DFT results

Zr₄C₂SbS (No. 187) by SG4 => average DOS within approximately ±0.2 eV of the Fermi level 0.364 states/eV per atom
Ir₂TaTi₅ (No. 115) by r2SCAN+SOC => average DOS within approximately ±0.4 eV of the Fermi level 1.079 states/eV per atom
Mg2ScSn3, (100) film, about 9 Å thick ({110} on the underlying tetragonal axes), with In for the outermost Mg by r2SCAN-L => electron work function 3.96 eV
CdCuAgGeSe₄ (No. 82) by r2SCAN+rVV10 => calculated energy gap between occupied and unoccupied states 0.133 eV
SnNi₂Pu₂ (No. 127) by HISS (remark: not the ground state) => net magnetization 2.11 μ_B/atom
Ti₅ZrC₆ (No. 164), neutral vacancy on the carbon sublattice (site 2 of 3), supercell of 48 atoms by PBEsol => average DOS within approximately ±0.4 eV of the Fermi level 0.206 states/eV per atom
GdNbO4 (C2/c), V substituting for Nb, 1 in 4 by DD-RSH-CAM => calculated largest Eg near the Fermi energy 5.692 eV, calculated energy gap between occupied and unoccupied states 5.692 eV, total magnetic moment per cell 28 μB, max. atomic spin moment ms 6.920 μB [measured: undoped GdNbO4 (monoclinic fergusonite, C2/c): band gap 4.93 eV (powder, UV-vis diffuse reflectance)]
GaAl3N2P2 (Cm), S substituting for N (next to 3 Al and 1 Ga), 1 in 8 by PBEsol => ΔE_sub 0.14 eV